Simulation summary

Formula & Symmetry & System & Method & Remark & Result & experimental value \\
\hline
tetragonal V$_7$InN$_2$ & P4/mmm, #123 & - & GGA-PBEsol & - & calculated bandgap energy 0.00 eV & - \\
tetragonal Hf$_2$PdAs$_4$ & P-4m2, #115 & under +2.25% shear between [110] and [001] & DFT-LDA & - & calculated bandgap energy 0.00 eV & - \\
rammelsbergite (NiAs2) & Pnnm & +1.5% biaxial strain in the (001) plane & r²SCAN & - & volume per atom 16.5 A^3/atom & unstrained NiAs2 (Pnnm): volume = 16.29 Å³/atom (diffraction) \\
BaMgO2 & P4/nmm & - & r2SCAN0 & - & calculated bandgap energy 5.23 eV & - \\
Ba2MnP2O8 & C2/m & - & PBEsol+SOC & - & magnetic moment per atom 0.38 μB/atom & - \\
orthorhombic BaCoO$_2$ & Cmme, #67 & - & AM05 & doubtful: it includes the strain energy of another functional's geometry & E$_{form}$ -1.68 eV atom⁻¹ & - \\
BaLiPt & P4/nmm & - & SOGGA & without LO-TO splitting & top zone-centre optical mode 368 cm-1 & - \\
trigonal Nb$_2$Ti$_3$V$_4$ & P-3m1, #164 & - & GGA-PBEsol & - & K$_0$ 155 GPa & - \\
FeTl3 & P42/mnm & - & AM05 & - & magnetic moment per atom 0.58 μB/atom & - \\
trigonal Co$_7$Au$_2$ & P-31m, #162 & - & rMS-RPBEl & doubtful: it includes the strain energy of another functional's geometry & E$_{form}$ 0.14 eV atom⁻¹ & - \\
orthorhombic V$_2$MoS$_8$ & Cmm2, #35 & pressurized to 1 GPa & r2SCAN+D3(BJ) & - & a-axis length 4.343 angstrom; lattice parameter b 22.17 angstrom; unit cell dimension c 5.636 angstrom; ρ$_{calc}$ 2.780 g/cc; mean distance to the closest neighbouring atom 2.140 angstrom; d$_{min}$(S–first shell) 2.004 angstrom & - \\
14H-SiC & P3m1 & - & PBEsol+D3(BJ) & - & calculated smallest direct gap 2.826 eV & SiC (cubic, F-43m): smallest direct gap = 6.0 eV (300 K) \\
orthorhombic Pt$_3$Ag$_5$ & Cmmm, #65 & - & GGA-PBEsol & - & volume per atom 15.9 A^3/atom & - \\
rhombohedral TiWCo$_9$Cu & R3m, #160 & uniaxially strained by +0.75% along [1-100] & r²SCAN & doubtful & volume per atom 11.4 A^3/atom & - \\
rhombohedral Cs$_4$CrGeBr$_{12}$ & R-3m, #166 & - & MACE-MPA-0 (machine-learned potential) & - & C$_{44}$ 4.38 GPa; ν (Hill average) 0.278; polycrystalline P-wave velocity 1.954 km s⁻¹; S-wave velocity of the polycrystalline material 1.083 km s⁻¹; Debye temperature (elastic) 107.0 K & - \\
tetragonal Sr$_2$RuS$_4$ & I4/mmm, #139 & - & r²SCAN & - & a-axis length 4.542 angstrom; unit cell dimension c 15.47 angstrom; ρ$_{calc}$ 4.209 g/cc; mean distance to the closest neighbouring atom 2.538 angstrom; d$_{min}$(Ru–first shell) 2.271 angstrom; distance from ruthenium to the furthest atom in its first coordination sphere 2.536 angstrom & - \\
orthorhombic La$_3$NbO$_7$ & Cmcm, #63 & uniaxially strained by +2.4% along [010] & MACE-MPA-0 (machine-learned potential) & - & volume per atom 15.4 A^3/atom & unstrained La3NbO7 (Cmcm): volume = 15.01 Å³/atom (diffraction) \\
monoclinic In$_5$GaP$_4$Sb$_2$ & Cm, #8 & (001) biaxial strain, ε = -1.6% & r²SCAN & - & a-axis length 15.65 angstrom; lattice parameter b 4.187 angstrom; unit cell dimension c 10.31 angstrom; ρ$_{calc}$ 5.166 g/cc; mean distance to the closest neighbouring atom 2.532 angstrom; d$_{min}$(Ga–first shell) 2.370 angstrom & - \\
A15 Ti3Ir & Pm-3n & +0.75% uniaxial strain along [110] & PBEsol+DMFT & - & largest local d moment surviving at long times in the paramagnet 0.179 μB; maximum equal-time d-shell moment 1.635 μB; ratio of the quasiparticle effective mass to the band mass 1.182 & - \\
rhombohedral Sr₂HfBiO₆ & No. 146 & - & SevenNet-l3i5 (machine-learned potential) & - & K$_0$ 123 GPa & - \\
cubic YPdAu$_4$ & F-43m, #216 & - & r2SCAN-L & - & D(E) averaged from about 0.2 eV below to about 0.2 eV above E$_F$ 0.577 states/eV per atom & - \\
trigonal B$_6$P$_3$AsSb$_2$ & P3m1, #156 & - & r²SCAN & - & E$_{form}$ -0.01 eV atom⁻¹ & - \\
rhombohedral CaSnC$_2$O$_6$ & R-3, #148 & (0001) biaxial strain, ε = +1.5% & GGA-PBEsol & - & volume per atom 13.1 A^3/atom & - \\
rhombohedral BaSrZr$_2$O$_6$ & R3m, #160 & - & GGA-PBEsol & without LO-TO splitting & top zone-centre optical mode 819 cm-1 & - \\
beta-MoB & - & (100) biaxial strain, ε = -0.5% & TASK & - & D(E) averaged from about 0.2 eV below to about 0.2 eV above E$_F$ 0.406 states/eV per atom; average Fermi velocity 6.235 10⁵ m/s & - \\
trigonal TaWS$_2$Se$_2$ & P-3m1, #164 & - & DFT-LDA & - & D(E) averaged from about 0.4 eV below to about 0.4 eV above E$_F$ 0.345 states/eV per atom & - \\
orthorhombic HfZrNi$_2$Au & Cmmm, #65 & (001) biaxial strain, ε = +1% & BEEF-vdW & - & ΔE vs. the undeformed cell 2.063 meV/atom; direction-averaged in-plane stress σ$_{ip}$ (positive for tension) 1.994 GPa & - \\
stannite Ag2ZnSiSe4 & I-42m & -1% biaxial strain in the (001) plane & HSE & - & calculated bandgap energy 1.43 eV & - \\
Ga4Al2N3AsP2 & R3 & - & HSE & - & calculated bandgap energy 0.00 eV & - \\
orthorhombic Y$_4$Pt$_3$Ga & Pmm2, #25 & (001) biaxial strain, ε = +1% & r2SCAN+SOC & - & D(E) averaged from about 0.2 eV below to about 0.2 eV above E$_F$ 0.623 states/eV per atom & - \\
zinc blende Si$_{0.5}$Sn$_{0.5}$ & - & (111) biaxial strain, ε = +1.5% & evGW0@r2SCAN & - & calculated smallest direct gap 1.104 eV & - \\
orthorhombic Cu$_4$In$_4$Se$_7$S & Imm2, #44 & uniaxially strained by -1.2% along [010] & HSE & - & calculated bandgap energy 0.76 eV & - \\